{"compound": "orthorhombic Ta3NbIrPt3", "space_group": "Pmm2, No. 25", "system": "no spin", "method": "DFT (PBE)", "shear modulus [GPa]": 68, "Young's modulus [GPa]": 186}
{"compound": "cubic Sc5Mg2Rh2Cd3", "space_group": "F-43m, No. 216", "system": "no spin", "method": "DFT (r2SCAN)", "formation energy [eV/atom]": -0.42}
{"compound": "orthorhombic GdIrB4", "space_group": "Cmmm, No. 65", "method": "DFT (r2SCAN)", "formation energy [eV/atom]": -0.62}
{"compound": "Cs5Ni4O9", "space_group": "Imm2", "method": "DFT (r2SCAN)", "net magnetic moment [μB/atom]": 0.00}
{"compound": "Hf3N3SeCl", "space_group": "R3m", "method": "hybrid DFT (HSE06)", "computed band gap [eV]": 1.68}
{"compound": "tetragonal CoGa2Se4", "space_group": "I-4, No. 82", "method": "DFT (r2SCAN)", "volume [Å³/atom]": 23.9}
{"compound": "monoclinic cobalt dihydroxide (Co(OH)2)", "space_group": "C2/m, No. 12", "lab value": "Co(OH)2 (β, C6 type, P-3m1): density = 3.81 g/cm³", "method": "DFT (r2SCAN)", "density [g/cm³]": 3.86, "energy above competing phases [meV/atom]": 50, "cohesive energy [eV/atom]": 4.07}
{"compound": "EuTaWO6", "space_group": "P4mm", "method": "the free ion's multiplets", "free f ion's effective moment at 300 K [μB]": 7.9}
{"compound": "triclinic thallium antimony ditelluride (TlSbTe2)", "space_group": "P-1, No. 2", "lab value": "TlSbTe2 (R-3m): volume = 32.93 Å³/atom (diffraction)", "method": "r2SCAN+rVV10", "volume [Å³/atom]": 34.0}
{"compound": "trigonal PbLuAgF6", "space_group": "P-3, No. 147", "method": "PBE0", "computed band gap [eV]": 6.10}
{"compound": "triclinic PtKrF6", "space_group": "P-1, No. 2", "method": "DFT (r2SCAN)", "density [g/cm³]": 4.44, "cohesive energy [eV/atom]": 2.45, "states at Fermi level [per eV per atom]": 0.456}
{"compound": "orthorhombic Rh3B", "space_group": "Cmcm, No. 63", "method": "DFT (r2SCAN)", "density [g/cm³]": 11.07, "cohesive energy [eV/atom]": 5.84, "states at Fermi level [per eV per atom]": 0.96}
{"compound": "CaSiP2", "space_group": "Fdd2", "method": "r2SCAN+rVV10", "net magnetic moment [μB/atom]": 0.00}
{"compound": "rhombohedral ZnNi2Co2O5", "space_group": "R-3m, No. 166", "method": "r2SCAN+U", "computed least direct gap [eV]": 2.76}
{"compound": "Sr2AgSi2O7", "space_group": "P-421m", "method": "DFT (r2SCAN)", "formation energy [eV/atom]": -2.65}
{"compound": "LaMn3Ni2", "space_group": "P6/mmm", "lab value": "volume = 17.10 Å³/atom (diffraction)", "method": "DFT (r2SCAN)", "volume [Å³/atom]": 16.8}